{"formula": "Hf2TiGeO8", "sg": "P2, No. 3", "case": "-1.5% axial strain in the [001] direction", "xc": "PET-MAD-S 1.6 (machine-learned potential)", "energy relative to the unstrained cell [meV/atom]": 0.837, "uniaxial stress, positive in tension [GPa]": -1.466}
{"formula": "Ag3In", "sg": "P-3m1, No. 164", "xc": "DFT (PBEsol)", "formation energy [eV/atom]": 0.0}
{"formula": "B2 NiAl", "sg": "Pm-3m, No. 221", "case": "-2% biaxial strain parallel to (110)", "xc": "DFT (PBE)", "density of states within about 0.2 eV of the Fermi level [states/eV per atom]": 0.415, "mean Fermi velocity [10⁵ m/s]": 7.004, "energy relative to the unstrained cell [meV/atom]": 10.99, "mean in-plane stress, positive in tension [GPa]": -7.548}
{"formula": "rhombohedral Al4C3", "sg": "R-3m", "case": "+3% biaxial strain in the (0001) plane", "xc": "SCAN", "energy relative to the unstrained cell [meV/atom]": 26.38, "mean in-plane stress, positive in tension [GPa]": 11.85}
{"formula": "L10 PtFe", "sg": "P4/mmm, No. 123", "xc": "DFT (PBEsol)", "density of states within about 0.4 eV of the Fermi level [states/eV per atom]": 1.145, "largest spin moment on one atom [μB]": 2.906, "expt.": "ordered moment = 2.8 μB (for Fe, by neutron diffraction, on a bulk sample)"}
{"formula": "β-Ge3N4", "case": "-1.5% biaxial strain parallel to (0001)", "xc": "DFT (PBEsol)", "strain normal to the (0001) plane [%]": 0.800}
{"formula": "DyNi4As2", "sg": "P42/mnm, No. 136", "xc": "DFT (PBE)", "formation energy [eV/atom]": -0.6}
{"formula": "fluorite-type LuH2", "sg": "Fm-3m", "case": "-3% biaxial strain in the (001) plane", "xc": "DFT (PBEsol)", "lowest optical phonon at the zone centre (negative if imaginary) [cm⁻¹]": 1037}
{"formula": "MgZn2O3", "sg": "Imm2, No. 44", "xc": "DFT (PBE)", "calculated band gap [eV]": 1.4, "expt.": "MgZn2O3 (alloy, P63mc): band gap = 3.99 eV (film, optical transmission)"}
{"formula": "cubic LaAlO3", "case": "-1.5% axial strain in the [111] direction", "xc": "GW (G0W0@PBE)", "calculated smallest direct gap [eV]": 4.683, "expt.": "unstrained LaAlO3 (R-3c): band gap = 5.6 eV (single crystal, optical measurement)"}
{"formula": "Cd2BiCl", "sg": "R3m, No. 160", "xc": "r2SCAN+D4", "remark": "doubtful", "mean Fermi velocity [10⁵ m/s]": 3.465}
{"formula": "CdHgPCl", "sg": "Pmm2, No. 25", "xc": "DFT (PBE)", "volume [Å³/atom]": 30}
{"formula": "BaAg2Se2", "sg": "I4/mmm", "case": "+2% biaxial strain in the (001) plane", "xc": "PBE+D4", "remark": "without LO-TO splitting", "highest zone-center phonon frequency [cm-1]": 162}
{"formula": "ordered Ta0.25Nb0.75P", "sg": "C2/m, No. 12", "xc": "MACE-MPA-0 (machine-learned potential)", "volume [Å³/atom]": 16}
{"formula": "Ta4Nb3C7", "sg": "R-3m", "xc": "PET-MAD-S 1.6 (machine-learned potential)", "elastic constant C44 [GPa]": 191.3}
{"formula": "TiN", "case": "-1% axial strain in the [001] direction", "xc": "PBE+D3(BJ)-ATM", "volume [Å³/atom]": 9, "expt.": "unstrained TiN (Fm-3m): volume = 9.49 Å³/atom (diffraction)"}
{"formula": "Li2Sn2O5", "sg": "Ccc2, No. 37", "xc": "rigid-ion Morse (force field)", "remark": "without LO-TO splitting", "highest zone-center phonon frequency [cm-1]": 878}
{"formula": "Mg2SnSiAs4", "sg": "I-4, No. 82", "xc": "HSE06 hybrid DFT", "calculated band gap [eV]": 1.8}
{"formula": "TaMo2", "sg": "Fmmm, No. 69", "case": "-0.75% biaxial strain parallel to (001)", "xc": "DFT (PBE)", "density of states within about 0.2 eV of the Fermi level [states/eV per atom]": 0.529, "energy relative to the unstrained cell [meV/atom]": 2.249, "mean in-plane stress, positive in tension [GPa]": -2.853}
{"formula": "Zn2SSe", "sg": "P-4m2", "case": "+2.25% biaxial strain in the (001) plane", "xc": "HSE06@PBE", "calculated smallest direct gap [eV]": 2.557}
{"formula": "Mg4AsBr5", "sg": "P-62m, No. 189", "xc": "DFT (PBEsol)", "mean electron effective mass [m_e]": 0.24}
{"formula": "TiSn3S8", "sg": "R-3m, No. 166", "case": "+3% axial strain in the [11-20] direction", "xc": "DFT-LDA", "volume [Å³/atom]": 22}
{"formula": "Sn4S7Se", "sg": "Cm", "case": "+2% uniaxial strain along [001], other dimensions held", "xc": "PBE+D3(BJ)", "mean distance to the nearest neighbour [Å]": 2.599, "shortest distance from Se to its first shell of neighbours [Å]": 2.697, "longest distance from Se to its first shell of neighbours [Å]": 2.725}
{"formula": "ordered GeS0.5Se1.5", "case": "two-dimensional (2D) nanosheet", "xc": "DFT (PBE)", "mean distance to the nearest neighbour [Å]": 2.523, "height between the outermost atoms [Å]": 3.127, "lattice constant a [Å]": 3.578, "lattice constant b [Å]": 12.42, "mean distance from the Ge site to its 6 nearest neighbours [Å]": 2.547}